Calculated properties

According to SevenNet-0+D3(BJ) (machine-learned potential), hexagonal Mo1 S1 Se1 (space group No. 187) (shear strain of +6.75% between the [11-20] and [1-100] directions) has a minimum optical phonon frequency ω_min at the Γ point (imaginary modes negative) of 17.76 1/cm.

According to PBE, hexagonal Co5 Ga1 La1 (space group No. 194) has a lattice parameter a of 4.855 Å and a lattice parameter c of 19.68 Å.

According to LAK, Y3Sc4N7 (space group C2/m) (C2/m order with 48% unlike pairs) has a directional harmonic mean hole mass ⟨1/m_h*⟩⁻¹ of 0.380 m₀.

At the r2SCAN level, tetragonal La1 Na1 O6 Zr2 (space group No. 123) (remark: doubtful) shows a directional harmonic mean hole mass ⟨1/m_h*⟩⁻¹ of 1.681 m₀.

Experimentally, Nb1 O4 Y1 (C2/c) has a volume of 12.22 Å³/atom (diffraction). At the PET-OMat-S (machine-learned potential) level, monoclinic Nb1 O4 Y1 (space group No. 4) shows an atomic volume of 12.4 Å3/atom.

According to PBEsol, tetragonal Al2 Nb1 Ni1 (space group No. 119) (remark: without LO-TO splitting) has a highest phonon wavenumber at q = 0 (without LO–TO splitting) of 373 1/cm.

According to LDA, cubic Cu1 In1 Ni2 (space group No. 216) has a near-Fermi-level density of states (DOS, window half-width ≈ 0.2 eV) of 0.558 states/eV per atom and an avg. Fermi velocity v_F of 5.917 10⁵ m/s.

According to PET-MAD-S 1.6 (machine-learned potential), rhombohedral Pb2 Pt3 S1 Te1 (space group No. 160) has an atomic volume of 23.9 Å3/atom.

According to Stillinger-Weber (force field), trigonal S1 Te1 Zn2 (space group No. 156) (under uniaxial strain of -2.25% in the [1-100] direction) has a total energy per atom referenced to zero strain of 4.812 meV per atom and a uniaxial stress σ (positive in tension) of -2.828 GPa.

According to PBE0, rhombohedral Bi2 K1 Na1 O6 (space group No. 146) has a computed band-gap energy of 3.01 eV.

According to rVV10, hexagonal Ga2 Se1 Te1 (space group No. 187) has a bulk modulus B of 29 GPa.

According to r2SCAN+D4, monoclinic Al3 Cu1 (space group No. 12) has an atomic volume of 14.5 Å3/atom.

At the PBEsol level, trigonal Cd1 Te2 Zn1 (space group No. 156) (under uniaxial strain of +1.5% in the [11-20] direction) shows a lattice parameter a of 4.405 Å, a lattice parameter c of 7.281 Å, a calculated density of 5.814 g cm⁻³, a nearest-neighbor distance averaged over all atoms of 2.673 Å, a shortest center-to-vertex distance in the Te coordination polyhedron of 2.630 Å and a distance from tellurium to the furthest atom in its first coordination sphere of 2.792 Å.

At the MACE-MPA-0 (machine-learned potential) level, CsCl-type LiAg (remark: without LO-TO splitting) shows a highest phonon wavenumber at q = 0 (without LO–TO splitting) of 298 1/cm.

At the LDA level, tetragonal Al2 In1 N4 Sc1 (space group No. 82) (biaxially strained by +2% in the (001) plane) shows a total energy per atom referenced to zero strain of 5.088 meV per atom and a mean biaxial stress (tension positive) of 3.240 GPa.

At the r2SCAN level, tetragonal Se5 V2 (space group No. 139) shows a near-Fermi-level density of states (DOS, window half-width ≈ 0.2 eV) of 0.684 states/eV per atom.

At the WC level, Pt2Co2GeSi3 (space group Pm) (remark: doubtful: it includes the strain energy of another functional's geometry) shows a heat of formation of -0.62 eV/atom.

At the PET-MAD-S 1.6 (machine-learned potential) level, trigonal Al2 As1 Sb1 (space group No. 156) shows a stiffness matrix element C44 of 26.92 GPa, an isotropic Poisson ratio (VRH) of 0.268, a calculated Vickers hardness (empirical relation) of 4.851 GPa, a longitudinal wave velocity of the polycrystalline aggregate of 5.052 km s⁻¹, a polycrystalline shear wave velocity of 2.844 km s⁻¹ and a Debye temperature Θ_D from the average sound velocity of 317.2 K.

According to optB88-vdW, Ta2O5 (space group Pmm2) (-1.5% uniaxial strain along [010]) has an average electron effective mass of 0.61 m₀.

At the PBE level, monoclinic Al4 C1 N3 Ti8 (space group No. 10) (biaxially strained by +1% in the (001) plane) shows a total energy per atom referenced to zero strain of 2.524 meV per atom and a mean biaxial stress (tension positive) of 3.111 GPa.

At the PBE level, orthorhombic Ga3 In1 P4 (space group No. 38) shows a minimum optical phonon frequency ω_min at the Γ point (imaginary modes negative) of 61.05 1/cm.

At the WC level, orthorhombic C1 Si5 Sn2 (space group No. 35) (uniaxial ε_[100] = -3%, ε_⊥ = 0) (remark: doubtful) shows a total energy per atom referenced to zero strain of 8.318 meV per atom.

According to PET-OMAD-S (machine-learned potential), trigonal C3 Ge3 Si4 Sn2 (space group No. 156) has an atomic volume of 17.3 Å3/atom.

In the lab, Si1 Ti1 (Pnma) shows a formation enthalpy of -145 kJ/mol (direct reaction calorimetry). According to PBEsol, orthorhombic Si1 Ti1 (space group No. 65) (remark: doubtful: it includes the strain energy of another functional's geometry) has a heat of formation of -0.62 eV/atom.